Calculated properties

- hafnium germanate [P-4m2]: GGA-PBEsol calculated minimum direct band gap 0.945 eV
- LuTa<sub>3</sub>O<sub>9</sub> [P2<sub>1</sub>/m], -1.5% biaxial strain in the (100) plane: GGA-PBEsol (remark: doubtful) electron effective mass m* 1.17 m_0
- ordered BeS<sub>0.8</sub>Se<sub>0.2</sub> [I-4m2]: GGA-PBEsol lowest zone-center optical phonon frequency (negative if imaginary) 115.2 cm^-1
- molybdenum ditelluride, two-dimensional (2D) nanosheet: GGA-PBEsol average distance from each atom to its closest neighbor 2.706 Å, separation of the outermost nuclei along the surface normal 3.611 Å, cell parameter a 3.491 Å, average nearest-neighbor distance at the 3-coordinate Te site 2.706 Å
- WAsO<sub>5</sub> [Pnma]: GGA-PBEsol E<sub>form</sub> -1.63 eV/atom
- LiBGeO<sub>4</sub> [I-4], +2.4% biaxial strain in the (001) plane, other dimensions held: GGA-PBEsol lowest zone-center optical phonon frequency (negative if imaginary) 222.8 cm^-1
- rock-salt barium oxide: HSE06@PBE calculated minimum direct band gap 3.497 eV [lab value: smallest direct gap 3.98 eV (NaCl type, single crystal, 2 K, direct gap at X point)]
- CaSe<sub>2</sub> [I4/mmm], +2% uniaxial strain along [001]: PBE+D3(BJ) lowest zone-center optical phonon frequency (negative if imaginary) 27.40 cm^-1
- scandium tantalate [I-4m2], +3% uniaxial strain along [100]: r²SCAN direction-averaged hole mass m<sub>h</sub> (harmonic mean) 1.947 m_0, strain energy per atom 11.22 meV per atom, tension-positive uniaxial stress 9.130 GPa
- Mo3ReS8 [Imm2, No. 44]: GFN1-xTB (tight binding) (remark: doubtful: it relaxed to a cell whose proportions differ from the given one's by over 8%) mean density of states in a window of roughly ±0.4 eV centred on E<sub>F</sub> 0.229 states/eV per atom
- ordered Sn<sub>0.375</sub>Ge<sub>0.375</sub>Si<sub>0.25</sub> [P3m1], +0.5% biaxial strain in the (11-20) plane: GGA-PBEsol mean density of states in a window of roughly ±0.2 eV centred on E<sub>F</sub> 0.078 states/eV per atom, strain energy per atom 0.443 meV per atom, mean biaxial stress (tension positive) 0.620 GPa
- BaVS3 [P63/mmc]: LDA magnetic moment per atom 0.09 μB per atom
- ordered Mg<sub>0.5</sub>Zn<sub>0.5</sub>O [Pmmn], -1% biaxial strain in the (010) plane: PBE+D3(BJ) calculated band gap E<sub>g</sub> 2.57 eV [lab value: Mg0.5Zn0.5O (alloy, P63mc): band gap 4.5 eV (film)]
- orthorhombic tridymite (silica) [C222<sub>1</sub>], +2.4% uniaxial strain along [100], other dimensions held: GGA-PBE average distance from each atom to its closest neighbor 1.619 Å, min. Si–1NN distance 1.613 Å, d<sub>max</sub> from Si to its first coordination shell 1.626 Å
- MgAg<sub>2</sub>SiS<sub>4</sub> [Aem2]: MACE-MPA-0 (machine-learned potential) volume per atom 22.2 Å³ per atom
- GeSi2O6 [C222], +3% uniaxial strain along [001]: HSE06@PBE calculated band gap E<sub>g</sub> 6.43 eV